DFT results

Crystal, Symmetry, Case, Theory, Remark, Result, experimental value
PbPtSe3, Pnma, temperature: 300, r2SCAN+rVV10, -, "phonon thermal conductivity κ_ph in the direction where it is highest, from the Boltzmann equation with r2SCAN at 300 K 4.72 W/(m K); Tr(κ_L)/3 of the isotopically pure material at 300 K (BTE, r2SCAN functional) 2.25 W/(m K); four-phonon scattering rate of heat-carrying phonons normalized to their total rate at 300 K (Boltzmann equation, r2SCAN functional) 12.8 %; phonon mean free path at 50% cumulative lattice thermal conductivity at 300 K (BTE, r2SCAN) 14.0 nm; lattice thermal conductivity along the a axis at 300 K from the Boltzmann transport equation with r2SCAN 1.10 W/(m K); b-axis lattice thermal conductivity at 300 K from the Boltzmann transport equation with r2SCAN 4.72 W/(m K)", -
triclinic K₃Na₂LiAsP₁₇, P1, -, r2SCAN, -, "phonon thermal conductivity κ_ph in the direction where it is highest, from the Boltzmann equation with r2SCAN at 300 K 0.31 W/(m K)", -
post-perovskite CaPtO₃, -, temperature: 300, r2SCAN, -, "phonon thermal conductivity κ_ph in the direction where it is highest, from the Boltzmann equation with r2SCAN at 300 K 45.76 W/(m K); Tr(κ_L)/3 of the isotopically pure material at 300 K (BTE, r2SCAN functional) 26.98 W/(m K); four-phonon scattering rate of heat-carrying phonons normalized to their total rate at 300 K (Boltzmann equation, r2SCAN functional) 4.7 %; phonon mean free path at 50% cumulative lattice thermal conductivity at 300 K (BTE, r2SCAN) 47.7 nm; lattice thermal conductivity along the a axis at 300 K from the Boltzmann transport equation with r2SCAN 45.76 W/(m K); b-axis lattice thermal conductivity at 300 K from the Boltzmann transport equation with r2SCAN 12.09 W/(m K)", -
rhombohedral BiGeTe₃, R3̄, temperature: 300, r2SCAN+rVV10, -, "phonon thermal conductivity κ_ph in the direction where it is highest, from the Boltzmann equation with r2SCAN at 300 K 2.36 W/(m K); Tr(κ_L)/3 of the isotopically pure material at 300 K (BTE, r2SCAN functional) 1.84 W/(m K); four-phonon scattering rate of heat-carrying phonons normalized to their total rate at 300 K (Boltzmann equation, r2SCAN functional) 8.2 %; phonon mean free path at 50% cumulative lattice thermal conductivity at 300 K (BTE, r2SCAN) 37.8 nm; lattice thermal conductivity along the a axis at 300 K from the Boltzmann transport equation with r2SCAN 2.36 W/(m K); b-axis lattice thermal conductivity at 300 K from the Boltzmann transport equation with r2SCAN 2.36 W/(m K)", -
SrZn2P2, P-3m1, temperature: 300, r2SCAN, -, "phonon thermal conductivity κ_ph in the direction where it is highest, from the Boltzmann equation with r2SCAN at 300 K 9.23 W/(m K); Tr(κ_L)/3 of the isotopically pure material at 300 K (BTE, r2SCAN functional) 8.61 W/(m K); four-phonon scattering rate of heat-carrying phonons normalized to their total rate at 300 K (Boltzmann equation, r2SCAN functional) 10.8 %; phonon mean free path at 50% cumulative lattice thermal conductivity at 300 K (BTE, r2SCAN) 56.5 nm; lattice thermal conductivity along the a axis at 300 K from the Boltzmann transport equation with r2SCAN 9.23 W/(m K); b-axis lattice thermal conductivity at 300 K from the Boltzmann transport equation with r2SCAN 9.23 W/(m K)", -
rhombohedral ZnGa₂O₄ (zinc gallate), R3̄, -, r2SCAN, -, "phonon thermal conductivity κ_ph in the direction where it is highest, from the Boltzmann equation with r2SCAN at 300 K 11.77 W/(m K)", -
monoclinic ZrSnO₄, P2/c, -, r2SCAN, -, "phonon thermal conductivity κ_ph in the direction where it is highest, from the Boltzmann equation with r2SCAN at 300 K 14.12 W/(m K)", -
orthorhombic LaCrO₃ (lanthanum chromium oxide), Pnma, temperature: 300, r2SCAN, without scattering by spins, "phonon thermal conductivity κ_ph in the direction where it is highest, from the Boltzmann equation with r2SCAN at 300 K 6.40 W/(m K); Tr(κ_L)/3 of the isotopically pure material at 300 K (BTE, r2SCAN functional) 5.85 W/(m K); lattice thermal conductivity along the a axis at 300 K from the Boltzmann transport equation with r2SCAN 6.28 W/(m K); b-axis lattice thermal conductivity at 300 K from the Boltzmann transport equation with r2SCAN 4.80 W/(m K); lattice thermal conductivity along the c axis at 300 K (BTE, r2SCAN) 6.40 W/(m K)", "thermal conductivity 0.04 W/(cm K), or 4 W/(m K) (perovskite)"
MgZn2O3, Imm2, -, r2SCAN, -, "phonon thermal conductivity κ_ph in the direction where it is highest, from the Boltzmann equation with r2SCAN at 300 K 39.60 W/(m K)", -
MgZn3Sb4, P21, temperature: 300, r2SCAN, -, "phonon thermal conductivity κ_ph in the direction where it is highest, from the Boltzmann equation with r2SCAN at 300 K 1.66 W/(m K); Tr(κ_L)/3 of the isotopically pure material at 300 K (BTE, r2SCAN functional) 1.61 W/(m K); four-phonon scattering rate of heat-carrying phonons normalized to their total rate at 300 K (Boltzmann equation, r2SCAN functional) 7.9 %; phonon mean free path at 50% cumulative lattice thermal conductivity at 300 K (BTE, r2SCAN) 61.7 nm; lattice thermal conductivity along the a axis at 300 K from the Boltzmann transport equation with r2SCAN 1.54 W/(m K); b-axis lattice thermal conductivity at 300 K from the Boltzmann transport equation with r2SCAN 1.66 W/(m K)", -
cubic ordered In₀.₇₅Ga₀.₂₅Sb, P4̄3m, -, r2SCAN+rVV10, -, "phonon thermal conductivity κ_ph in the direction where it is highest, from the Boltzmann equation with r2SCAN at 300 K 11.78 W/(m K); κ_L enhancement of the isotopically pure crystal over natural abundance at 300 K in r2SCAN with van der Waals interactions 0.5 %", -
pyrite-type magnesium ditelluride, -, temperature: 300, r2SCAN+rVV10, -, "phonon thermal conductivity κ_ph in the direction where it is highest, from the Boltzmann equation with r2SCAN at 300 K 4.38 W/(m K); Tr(κ_L)/3 of the isotopically pure material at 300 K (BTE, r2SCAN functional) 4.86 W/(m K); four-phonon scattering rate of heat-carrying phonons normalized to their total rate at 300 K (Boltzmann equation, r2SCAN functional) 21.5 %; phonon mean free path at 50% cumulative lattice thermal conductivity at 300 K (BTE, r2SCAN) 32.3 nm; lattice thermal conductivity along the a axis at 300 K from the Boltzmann transport equation with r2SCAN 4.38 W/(m K); b-axis lattice thermal conductivity at 300 K from the Boltzmann transport equation with r2SCAN 4.38 W/(m K)", -
2H-WS2, P63/mmc, temperature: 300, r2SCAN+rVV10, -, "phonon thermal conductivity κ_ph in the direction where it is highest, from the Boltzmann equation with r2SCAN at 300 K 197.85 W/(m K); Tr(κ_L)/3 of the isotopically pure material at 300 K (BTE, r2SCAN functional) 176.02 W/(m K); four-phonon scattering rate of heat-carrying phonons normalized to their total rate at 300 K (Boltzmann equation, r2SCAN functional) 5.0 %; phonon mean free path at 50% cumulative lattice thermal conductivity at 300 K (BTE, r2SCAN) 354.4 nm; lattice thermal conductivity along the a axis at 300 K from the Boltzmann transport equation with r2SCAN 197.85 W/(m K); b-axis lattice thermal conductivity at 300 K from the Boltzmann transport equation with r2SCAN 197.85 W/(m K)", "thermal conductivity 124 W/(m K) (in the basal plane, 295 K)"
orthorhombic NbOF₃ (niobium oxytrifluoride), P2₁2₁2₁, -, r2SCAN, -, "phonon thermal conductivity κ_ph in the direction where it is highest, from the Boltzmann equation with r2SCAN at 300 K 2.75 W/(m K)", -
hexagonal KSnSb, P6₃mc, temperature: 300, r2SCAN, -, "phonon thermal conductivity κ_ph in the direction where it is highest, from the Boltzmann equation with r2SCAN at 300 K 1.98 W/(m K); Tr(κ_L)/3 of the isotopically pure material at 300 K (BTE, r2SCAN functional) 1.63 W/(m K); four-phonon scattering rate of heat-carrying phonons normalized to their total rate at 300 K (Boltzmann equation, r2SCAN functional) 17.1 %; phonon mean free path at 50% cumulative lattice thermal conductivity at 300 K (BTE, r2SCAN) 30.6 nm; lattice thermal conductivity along the a axis at 300 K from the Boltzmann transport equation with r2SCAN 1.98 W/(m K); b-axis lattice thermal conductivity at 300 K from the Boltzmann transport equation with r2SCAN 1.98 W/(m K)", -
Mg2GeO4, Fd-3m, "temperature: 300, grain: 20", r2SCAN, -, "phonon thermal conductivity κ_ph in the direction where it is highest, from the Boltzmann equation with r2SCAN at 300 K 33.72 W/(m K); Tr(κ_L)/3 of the isotopically pure material at 300 K (BTE, r2SCAN functional) 35.34 W/(m K); four-phonon scattering rate of heat-carrying phonons normalized to their total rate at 300 K (Boltzmann equation, r2SCAN functional) 2.5 %; phonon mean free path at 50% cumulative lattice thermal conductivity at 300 K (BTE, r2SCAN) 116.3 nm; lattice thermal conductivity along the a axis at 300 K from the Boltzmann transport equation with r2SCAN 33.72 W/(m K); b-axis lattice thermal conductivity at 300 K from the Boltzmann transport equation with r2SCAN 33.72 W/(m K)", -
trigonal Zn₂InPSe₂, P3m1, temperature: 300, r2SCAN+rVV10, -, "phonon thermal conductivity κ_ph in the direction where it is highest, from the Boltzmann equation with r2SCAN at 300 K 14.44 W/(m K); Tr(κ_L)/3 of the isotopically pure material at 300 K (BTE, r2SCAN functional) 14.40 W/(m K); four-phonon scattering rate of heat-carrying phonons normalized to their total rate at 300 K (Boltzmann equation, r2SCAN functional) 16.6 %; phonon mean free path at 50% cumulative lattice thermal conductivity at 300 K (BTE, r2SCAN) 120.2 nm; lattice thermal conductivity along the a axis at 300 K from the Boltzmann transport equation with r2SCAN 14.44 W/(m K); b-axis lattice thermal conductivity at 300 K from the Boltzmann transport equation with r2SCAN 14.44 W/(m K)", -
AgGaTe2, I-42d, temperature: 300, r2SCAN+rVV10, -, "phonon thermal conductivity κ_ph in the direction where it is highest, from the Boltzmann equation with r2SCAN at 300 K 1.60 W/(m K); Tr(κ_L)/3 of the isotopically pure material at 300 K (BTE, r2SCAN functional) 1.58 W/(m K); four-phonon scattering rate of heat-carrying phonons normalized to their total rate at 300 K (Boltzmann equation, r2SCAN functional) 27.0 %; phonon mean free path at 50% cumulative lattice thermal conductivity at 300 K (BTE, r2SCAN) 43.9 nm; lattice thermal conductivity along the a axis at 300 K from the Boltzmann transport equation with r2SCAN 1.60 W/(m K); b-axis lattice thermal conductivity at 300 K from the Boltzmann transport equation with r2SCAN 1.60 W/(m K)", "thermal conductivity 1 W/(m K) (chalcopyrite, 300 K)"
orthorhombic Ag₂MgSiTe₄, Pmn2₁, -, r2SCAN, -, "phonon thermal conductivity κ_ph in the direction where it is highest, from the Boltzmann equation with r2SCAN at 300 K 0.99 W/(m K)", -
orthorhombic LaY₃Rh₃PtSbTe₃, Amm2, temperature: 300, r2SCAN+rVV10, -, "phonon thermal conductivity κ_ph in the direction where it is highest, from the Boltzmann equation with r2SCAN at 300 K 2.21 W/(m K); Tr(κ_L)/3 of the isotopically pure material at 300 K (BTE, r2SCAN functional) 1.81 W/(m K); four-phonon scattering rate of heat-carrying phonons normalized to their total rate at 300 K (Boltzmann equation, r2SCAN functional) 12.9 %; phonon mean free path at 50% cumulative lattice thermal conductivity at 300 K (BTE, r2SCAN) 22.5 nm; lattice thermal conductivity along the a axis at 300 K from the Boltzmann transport equation with r2SCAN 2.21 W/(m K); b-axis lattice thermal conductivity at 300 K from the Boltzmann transport equation with r2SCAN 1.54 W/(m K)", -
Ba3Tb4O9, P21, temperature: 300, r2SCAN, -, "phonon thermal conductivity κ_ph in the direction where it is highest, from the Boltzmann equation with r2SCAN at 300 K 1.28 W/(m K); Tr(κ_L)/3 of the isotopically pure material at 300 K (BTE, r2SCAN functional) 1.20 W/(m K); four-phonon scattering rate of heat-carrying phonons normalized to their total rate at 300 K (Boltzmann equation, r2SCAN functional) 12.0 %; phonon mean free path at 50% cumulative lattice thermal conductivity at 300 K (BTE, r2SCAN) 6.3 nm; lattice thermal conductivity along the a axis at 300 K from the Boltzmann transport equation with r2SCAN 1.19 W/(m K); b-axis lattice thermal conductivity at 300 K from the Boltzmann transport equation with r2SCAN 1.28 W/(m K)", -
zinc-blende GaN, F-43m, temperature: 300, r2SCAN, -, "phonon thermal conductivity κ_ph in the direction where it is highest, from the Boltzmann equation with r2SCAN at 300 K 224.03 W/(m K); Tr(κ_L)/3 of the isotopically pure material at 300 K (BTE, r2SCAN functional) 322.93 W/(m K); four-phonon scattering rate of heat-carrying phonons normalized to their total rate at 300 K (Boltzmann equation, r2SCAN functional) 5.8 %; phonon mean free path at 50% cumulative lattice thermal conductivity at 300 K (BTE, r2SCAN) 290.3 nm; lattice thermal conductivity along the a axis at 300 K from the Boltzmann transport equation with r2SCAN 224.03 W/(m K); b-axis lattice thermal conductivity at 300 K from the Boltzmann transport equation with r2SCAN 224.03 W/(m K)", "GaN (P63mc): thermal conductivity 2 W/(cm K) (single crystal, 1e+18 carriers per cm³, in the basal plane, 298 K, n-type, laser flash)"
orthorhombic SrSe₃, Pca2₁, -, r2SCAN+rVV10, -, "phonon thermal conductivity κ_ph in the direction where it is highest, from the Boltzmann equation with r2SCAN at 300 K 0.59 W/(m K)", -
trigonal MoP₂S₂, P3m1, temperature: 300, r2SCAN+rVV10, -, "phonon thermal conductivity κ_ph in the direction where it is highest, from the Boltzmann equation with r2SCAN at 300 K 86.26 W/(m K); Tr(κ_L)/3 of the isotopically pure material at 300 K (BTE, r2SCAN functional) 62.35 W/(m K); four-phonon scattering rate of heat-carrying phonons normalized to their total rate at 300 K (Boltzmann equation, r2SCAN functional) 9.6 %; phonon mean free path at 50% cumulative lattice thermal conductivity at 300 K (BTE, r2SCAN) 105.4 nm; lattice thermal conductivity along the a axis at 300 K from the Boltzmann transport equation with r2SCAN 86.26 W/(m K); b-axis lattice thermal conductivity at 300 K from the Boltzmann transport equation with r2SCAN 86.26 W/(m K)", -
orthorhombic Cs₅GeSbAs₂, Pnma, temperature: 300, r2SCAN, -, "phonon thermal conductivity κ_ph in the direction where it is highest, from the Boltzmann equation with r2SCAN at 300 K 0.31 W/(m K); Tr(κ_L)/3 of the isotopically pure material at 300 K (BTE, r2SCAN functional) 0.27 W/(m K); four-phonon scattering rate of heat-carrying phonons normalized to their total rate at 300 K (Boltzmann equation, r2SCAN functional) 14.7 %; phonon mean free path at 50% cumulative lattice thermal conductivity at 300 K (BTE, r2SCAN) 8.2 nm; lattice thermal conductivity along the a axis at 300 K from the Boltzmann transport equation with r2SCAN 0.26 W/(m K); b-axis lattice thermal conductivity at 300 K from the Boltzmann transport equation with r2SCAN 0.31 W/(m K)", -
monoclinic ordered Ga₀.₅Al₁.₅O₃, Cm, "temperature: 300, grain: 20", r2SCAN, -, "phonon thermal conductivity κ_ph in the direction where it is highest, from the Boltzmann equation with r2SCAN at 300 K 35.42 W/(m K); Tr(κ_L)/3 of the isotopically pure material at 300 K (BTE, r2SCAN functional) 25.96 W/(m K); four-phonon scattering rate of heat-carrying phonons normalized to their total rate at 300 K (Boltzmann equation, r2SCAN functional) 3.0 %; phonon mean free path at 50% cumulative lattice thermal conductivity at 300 K (BTE, r2SCAN) 65.5 nm; lattice thermal conductivity along the a axis at 300 K from the Boltzmann transport equation with r2SCAN 18.47 W/(m K); b-axis lattice thermal conductivity at 300 K from the Boltzmann transport equation with r2SCAN 35.42 W/(m K)", -
tetragonal Tb₂MnO₄(PO₄), I4̄m2, temperature: 300, r2SCAN+rVV10, without scattering by spins, "phonon thermal conductivity κ_ph in the direction where it is highest, from the Boltzmann equation with r2SCAN at 300 K 11.71 W/(m K); Tr(κ_L)/3 of the isotopically pure material at 300 K (BTE, r2SCAN functional) 10.16 W/(m K); lattice thermal conductivity along the a axis at 300 K from the Boltzmann transport equation with r2SCAN 9.37 W/(m K); b-axis lattice thermal conductivity at 300 K from the Boltzmann transport equation with r2SCAN 9.37 W/(m K); lattice thermal conductivity along the c axis at 300 K (BTE, r2SCAN) 11.71 W/(m K)", -
cubic Tl₂GaSn(AsO₄)₃, P2₁3, temperature: 300, r2SCAN, -, "phonon thermal conductivity κ_ph in the direction where it is highest, from the Boltzmann equation with r2SCAN at 300 K 1.06 W/(m K); Tr(κ_L)/3 of the isotopically pure material at 300 K (BTE, r2SCAN functional) 1.06 W/(m K); four-phonon scattering rate of heat-carrying phonons normalized to their total rate at 300 K (Boltzmann equation, r2SCAN functional) 21.6 %; phonon mean free path at 50% cumulative lattice thermal conductivity at 300 K (BTE, r2SCAN) 32.7 nm; lattice thermal conductivity along the a axis at 300 K from the Boltzmann transport equation with r2SCAN 1.06 W/(m K); b-axis lattice thermal conductivity at 300 K from the Boltzmann transport equation with r2SCAN 1.06 W/(m K)", -
BaLaGa3O7, Cmm2, -, r2SCAN, -, "phonon thermal conductivity κ_ph in the direction where it is highest, from the Boltzmann equation with r2SCAN at 300 K 1.97 W/(m K)", -
rhombohedral LiHfZrIr₂CuSn₂, R3m, temperature: 300, r2SCAN+rVV10, -, "phonon thermal conductivity κ_ph in the direction where it is highest, from the Boltzmann equation with r2SCAN at 300 K 1.14 W/(m K); Tr(κ_L)/3 of the isotopically pure material at 300 K (BTE, r2SCAN functional) 1.12 W/(m K); four-phonon scattering rate of heat-carrying phonons normalized to their total rate at 300 K (Boltzmann equation, r2SCAN functional) 32.0 %; phonon mean free path at 50% cumulative lattice thermal conductivity at 300 K (BTE, r2SCAN) 6.6 nm; lattice thermal conductivity along the a axis at 300 K from the Boltzmann transport equation with r2SCAN 1.10 W/(m K); b-axis lattice thermal conductivity at 300 K from the Boltzmann transport equation with r2SCAN 1.10 W/(m K)", -
orthorhombic NaGa₃N₃H, Cmc2₁, -, r2SCAN, -, "phonon thermal conductivity κ_ph in the direction where it is highest, from the Boltzmann equation with r2SCAN at 300 K 20.44 W/(m K)", -
half-Heusler LiAlGe, -, temperature: 300, r2SCAN, -, "phonon thermal conductivity κ_ph in the direction where it is highest, from the Boltzmann equation with r2SCAN at 300 K 18.77 W/(m K); Tr(κ_L)/3 of the isotopically pure material at 300 K (BTE, r2SCAN functional) 19.78 W/(m K); four-phonon scattering rate of heat-carrying phonons normalized to their total rate at 300 K (Boltzmann equation, r2SCAN functional) 4.5 %; phonon mean free path at 50% cumulative lattice thermal conductivity at 300 K (BTE, r2SCAN) 157.2 nm; lattice thermal conductivity along the a axis at 300 K from the Boltzmann transport equation with r2SCAN 18.77 W/(m K); b-axis lattice thermal conductivity at 300 K from the Boltzmann transport equation with r2SCAN 18.77 W/(m K)", -